{"compound": "HfPt2Se2S3Te", "space_group": "Cm", "method": "optB88-vdW", "energy of mixing ΔE_mix (reference states: HfPt2Se5Te and HfPt2S5Te, both in space group Cm) [meV atom⁻¹]": -8.931}
{"compound": "CdMgS2(11-20)", "space_group": "No. 156", "system": "8.2 Å thin film", "method": "DFT-LDA", "electron affinity [eV]": 4.26}
{"compound": "La8O8TeSSe2", "space_group": "No. 12", "method": "DFT (PBE)", "remark": "doubtful", "electron effective mass m* [m₀]": 0.95}
{"compound": "Nb2Se3(010)", "space_group": "No. 11", "system": "3.4 Å thin film", "method": "r2SCAN meta-GGA", "theoretical direct gap Eg,dir [eV]": 0.177}
{"compound": "C54 titanium disilicide(001)", "space_group": "No. 70", "system": "8.5 Å thin film", "method": "AM05", "remark": "doubtful: it includes the strain energy of another functional's geometry", "surface energy [J m⁻²]": 2.23}
{"compound": "Sc3In4GaBAl3N12", "space_group": "No. 143", "method": "DFT (PBEsol)", "theoretical largest Eg near the Fermi energy [eV]": 1.286, "theoretical HOMO-LUMO energy gap ΔEHL [eV]": 1.286}
{"compound": "KHg2(100)", "space_group": "No. 74", "system": "10.2 Å thin film", "method": "DFT (PBEsol)", "surface energy [J m⁻²]": 0.32}
{"compound": "Li3LaCSe", "space_group": "No. 156", "method": "DFT (PBE)", "theoretical Eg [eV]": 1.64}
{"compound": "gold monobromide", "system": "point defect S(Br) in a sheet, sublattice concentration 1/18", "method": "DFT-LDA", "electron work function [eV]": 5.09}
{"compound": "Ni3Fe", "space_group": "No. 139", "measured": "Fe0.25Ni0.75 (Pm-3m): saturation moment per atom = 1.22 μB (single crystal, 300 K, atomically ordered, volume magnetization)", "method": "DFT (PBE)", "magnetic moment [μB per atom]": 1.14}
{"compound": "half-Heusler titanium nickel stannide", "system": "point defect Nb(Ti), sublattice concentration 1/8", "method": "DFT (PBEsol)", "unit-cell parameter a [Å]": 5.876, "average distance from the dopant site to its 4 nearest neighbors [Å]": 2.534, "relative change in mean atomic volume [%]": 0.395}
{"compound": "silicon(IV) sulfide", "space_group": "No. 137", "system": "two-dimensional (2D) nanosheet, 3 monolayers", "method": "DFT-LDA", "theoretical direct gap Eg,dir [eV]": 1.861}
{"compound": "HfCoNiSi2", "space_group": "I-4m2", "method": "MACE-MPA-0 (machine-learned potential)", "remark": "without LO-TO splitting", "highest-frequency Γ mode without LO–TO splitting [cm^-1]": 478}
{"compound": "CdSiBi2", "space_group": "I-42d", "system": "(110) surface, 4.6 Å film", "method": "DFT (PBE)", "electron affinity [eV]": 3.94}
{"compound": "MoSnSi", "space_group": "No. 153", "system": "point defect Al(Sn), sublattice concentration 1/9", "method": "RPBE", "remark": "doubtful: it includes the strain energy of another functional's geometry", "ΔE_sub [eV]": -1.57}
{"compound": "zinc silicon nitride(11-20)", "space_group": "No. 160", "system": "9.2 Å thin film", "method": "MACE-MPA-0 (machine-learned potential)", "surface energy [J m⁻²]": 0.94}
{"compound": "Co3Ni2Si10(001)", "space_group": "No. 12", "system": "8.1 Å thin film", "method": "r2SCAN meta-GGA", "remark": "doubtful: it includes the strain energy of another functional's geometry", "surface energy [J m⁻²]": 2.24}
{"compound": "ZrMoN2", "space_group": "No. 187", "method": "r2SCAN meta-GGA", "DOS within ~0.4 eV of EF [states/eV per atom]": 0.416}
{"compound": "wurtzite cadmium(II) sulfide", "measured": "volume = 25.12 Å³/atom (diffraction)", "method": "DFT (PBE)", "V/N [Å³ per atom]": 26.2}
{"compound": "CoPd", "space_group": "No. 164", "method": "PET-OMat-S (machine-learned potential)", "ΔHf [eV atom⁻¹]": 0.03}
{"compound": "Ga2B2Sb3P", "space_group": "No. 42", "method": "DFT (PBE)", "density [g/cm^3]": 5.387, "avg. NN distance rNN [Å]": 2.249, "unit-cell parameter a [Å]": 7.732, "cell length b [Å]": 7.835, "lattice constant c [Å]": 11.34, "average nearest-neighbor distance around P (CN = 4) [Å]": 2.201}
{"compound": "Sn2SSe3", "space_group": "No. 8", "method": "r2SCAN+D3(BJ)", "avg. interlayer spacing [Å]": 6.170}
{"compound": "tetragonal perovskite potassium niobium oxide", "system": "point defect V(K)^0, 30-atom simulation cell", "method": "r2SCAN+D3(BJ)", "net spin magnetization integrated over the cell [μ_B]": 1, "maximum local spin moment [μ_B]": 0.114}
{"compound": "HfTiO4", "space_group": "P-421m", "system": "(001) surface, 6.2 Å film", "method": "DFT (PBE)", "ionization potential (IP) [eV]": 7.25}
{"compound": "copper chromium disulfide(11-20)", "space_group": "No. 160", "system": "3.5 Å thin film", "method": "DFT-LDA", "remark": "doubtful: it includes the strain energy of another functional's geometry", "surface energy [J m⁻²]": 0.70}
{"compound": "CaCO", "space_group": "I4mm", "system": "(100) surface, 5.4 Å film", "method": "PBE+D3", "DOS within ~0.2 eV of EF [states/eV per atom]": 0.696}
{"compound": "Be2CdZnSe4", "space_group": "No. 8", "method": "DFT (PBEsol)", "average nearest-neighbor distance around Se (CN = 2) [Å]": 2.270}
{"compound": "Al3P2As", "space_group": "No. 44", "system": "point defect Sn(Al) (next to 2 As and 2 P), sublattice concentration 1/15", "method": "MS2", "theoretical largest Eg near the Fermi energy [eV]": 1.748, "theoretical HOMO-LUMO energy gap ΔEHL [eV]": 0.000}
{"compound": "luzonite-type InGa3N4", "method": "revPBE", "remark": "doubtful: it includes the strain energy of another functional's geometry", "energy of mixing ΔE_mix (reference states: GaN and InN, both in space group F-43m) [meV atom⁻¹]": 37.44}
{"compound": "MgCaCl4", "space_group": "No. 10", "system": "two-dimensional (2D) nanosheet, 2 monolayers", "method": "PBE+D3", "theoretical Eg [eV]": 5.33}
{"compound": "hcp Ru", "space_group": "P63/mmc", "system": "(10-10) surface, 7.0 Å film", "method": "DFT-LDA", "surface energy [J m⁻²]": 3.55}
{"compound": "CdZnSe2", "space_group": "No. 156", "system": "point defect V(Cd)^0 (site 1 of 2), 32-atom simulation cell", "method": "DFT (PBEsol)", "mean outward displacement of first-shell atoms from the defect site [Å]": -0.272, "largest displacement of a host atom [Å]": 0.279}